Calculated properties

Formula  Symmetry  System  Functional  Remark  Computed bandgap energy [eV]  measured
Cs4KCuO2S  P4/mmm, tetragonal  -  DFT-r2SCAN  -  1.2  -
Eu2Pd2Ag  C2/c, monoclinic  -  DFT-r2SCAN  -  0.0  -
double perovskite Ca2MnWO6  -  -  DFT-PBEsol  doubtful: the gap is so narrow that the bands may be crossed or inverted  0.1  -
ZnCl2  -  sheet, +0.75% biaxial strain in its plane  HSEsol  -  6.1  -
LaAuSnS3  Cmcm  -  DFT-HSE06  -  1.6  -
Ga5As2Bi3  I-4m2, tetragonal  constrained to the Ga5As2Sb3 lattice  DFT-HSE06  -  0.0  -
CoInAl2  Cmcm  -  PBEsol+DMFT  -  0.0  -
In4PbGe3Te4  Pm, monoclinic  biaxially strained by +1.5% in the (001) plane  r²SCAN+D3(BJ)  -  0.0  -
Pb3CdSe4  P4/mmm  P4/mmm order  DFT-HSE06  -  0.4  -
Co2PdSe4  P1, triclinic  Cm ordered phase  SOGGA  -  0.0  -
CmPt2  Fd-3m, cubic  +1% uniaxial strain parallel to [111]  DFT-HSE06  -  0.0  -
Y2RePt3Si4  P-4m2, tetragonal  -  HSE12s  -  0.0  -
Ni3HgAl2  P4/mmm, tetragonal  constrained to the Ni3ZnAl2 lattice  DFT-HSE06  -  0.0  -
CuAlBr4  I-4, tetragonal  constrained to the CuGaBr4 lattice  DFT-HSE06  -  4.2  unstrained CuAlBr4 (P-42c): optical gap = 4.39 eV (powder, diffuse reflectance onset)
InGaMgO4  R3m, rhombohedral  +1.6% (0001) biaxial strain, out-of-plane dimension fixed  revTPSS  -  1.9  -
ScGa2YN4  Pmm2  -  DFT-r2SCAN  -  1.6  -